Crystal  Space group  Case  Method  Remark  Result  experiment
RbTaP2O8  C2/m  -  HSE06  -  distance from tantalum to the closest atom in its first coordination shell 1.935 Å; d_max from Ta to its first coordination shell 1.964 Å  -
Zr3S2Te2Se2  P1  P1 order with 67% unlike pairs  rev-vdW-DF2  -  volume 26.5 Å^3/atom  -
Mo2VHfN4  P3m1  -1% biaxial strain in the (0001) plane  r²SCAN  -  unit-cell edge length a 2.857 Å; lattice constant c 11.28 Å; volumetric mass density 9.946 g/cm^3; average nearest-neighbour interatomic distance 2.141 Å; distance from nitrogen to the closest atom in its first coordination shell 2.073 Å; d_max from N to its first coordination shell 2.255 Å  -
cubic TiBaO3  -  -  PBEsol  without LO-TO splitting  ω_max(Γ) 467 1/cm  TiBaO3 (P4mm): highest zone-centre phonon 515 cm⁻¹ (single crystal, Raman)